First-principles data

rock-salt LaP was studied in BLYP, where its cell volume per atom equals 29.2 Å^3/atom. Experiment gives LaP (Fm-3m) a volume of 27.34 Å³/atom (diffraction).

Within AM05, rock-salt CoO (space group Fm3̄m) is found to have a cell volume per atom of 8.7 Å^3/atom. Measurements on it find a volume of 9.68 Å³/atom (diffraction).